DFT results

When the Y_Ba defect (10-fold site) in triclinic B1 Ba1 S3 [P1, No. 1] (1 in 6) is calculated with DFT-r2SCAN, the theoretical widest gap near the Fermi level is 1.569 eV and the theoretical gap between filled and empty levels is 0.216 eV.
We ran DFT-HSE06 on the neutral Snᵢ defect in orthorhombic Pb1 Rb4 Sn1 Zn2 [Amm2, No. 38] (32-atom cell) and found that its theoretical widest gap near the Fermi level is 0.623 eV and its theoretical gap between filled and empty levels is 0.623 eV.
We ran TPSSh on rhombohedral ordered In₀.₆Ga₀.₄N [R3m, No. 160] and found that its theoretical widest gap near the Fermi level is 0.634 eV and its theoretical gap between filled and empty levels is 0.634 eV.
We ran PBE0 on K substituting for Ti in TiO2-II [Pbcn] (1 in 8) and found that its theoretical widest gap near the Fermi level is 3.247 eV, its theoretical gap between filled and empty levels is 3.247 eV, its net spin moment of the cell is 3 μB and its largest spin moment on one atom is 0.845 μB. In the lab, TiO2 (Pbcn) shows a band gap of 3.18 eV (powder, nanostructure, valence-loss EELS and UV-VIS diffuse reflectance).
When a neutral Sn vacancy (5-fold site) in SnCl2 [C2/m] (27-atom cell) is calculated with optB86b-vdW, the theoretical widest gap near the Fermi level is 1.683 eV and the theoretical gap between filled and empty levels is 1.683 eV. As measured, undoped SnCl2 (Pnma) has a band gap of 3.9 eV (300 K, diffuse reflectance).
When the Al_Zn defect (4-fold site) in orthorhombic Ga2 N8 Si3 Zn3 [Cmm2, No. 35] (1 in 6) is calculated with DFT-HSE06, the theoretical widest gap near the Fermi level is 1.676 eV and the theoretical gap between filled and empty levels is 0.000 eV.
When the Au_Mg defect in monoclinic Mg2 O7 V2 [C2/c, No. 15] (1 in 8) is calculated with DFT-HSE06 (remark: doubtful), the theoretical widest gap near the Fermi level is 1.996 eV.
When the neutral Vac_O defect (site 2 of 3) in monoclinic O6 Ti2 Zr1 [C2, No. 5] (36-atom cell) is calculated with GW (G0W0@r2SCAN) (remark: doubtful), the theoretical widest gap near the Fermi level is 3.625 eV.
When the neutral Agᵢ defect in trigonal Ag1 F6 Pt1 Rb1 [P312, No. 149] (27-atom cell) is calculated with HSE12s, the theoretical widest gap near the Fermi level is 3.461 eV and the theoretical gap between filled and empty levels is 0.000 eV.
We ran DFT-HSE06 on rhombohedral Bi1 F6 Ru1 [R-3, No. 148] (remark: doubtful: it relaxed to a cell whose proportions differ from the given one's by over 8%) and found that its theoretical widest gap near the Fermi level is 2.580 eV, its theoretical gap between filled and empty levels is 2.580 eV and its largest spin moment on one atom is 0.746 μB.
We ran DFT-HSE06 on trigonal Cr1 Li1 O4 Rb1 [P31c, No. 159] and found that its theoretical widest gap near the Fermi level is 4.572 eV and its theoretical gap between filled and empty levels is 4.572 eV.
We ran GW (G0W0@PBEsol) on Mg2SnSiP4 [I-4] and found that its theoretical widest gap near the Fermi level is 2.021 eV and its theoretical gap between filled and empty levels is 2.021 eV.
We ran DFT-HSE06 on Sn substituting for Bi in NaMnBi [P4/nmm] (1 in 8) and found that its theoretical widest gap near the Fermi level is 0.708 eV and its theoretical gap between filled and empty levels is 0.000 eV.
When Si substituting for B in RbBC4N4 [I41/a] (1 in 4) is calculated with DD-r2SCANH, the theoretical widest gap near the Fermi level is 4.816 eV, the theoretical gap between filled and empty levels is 4.191 eV, the net spin moment of the cell is 1 μB and the largest spin moment on one atom is 0.143 μB.
When Rb2PoBr6 [I4/m] is calculated with DFT-HSE06, the theoretical widest gap near the Fermi level is 3.425 eV and the theoretical gap between filled and empty levels is 3.425 eV.
When the In_Zn defect in orthorhombic Ba1 O3 Zn2 [Immm, No. 71] (25% In) is calculated with r2SCAN+D3(BJ), the theoretical widest gap near the Fermi level is 1.464 eV and the theoretical gap between filled and empty levels is 0.000 eV.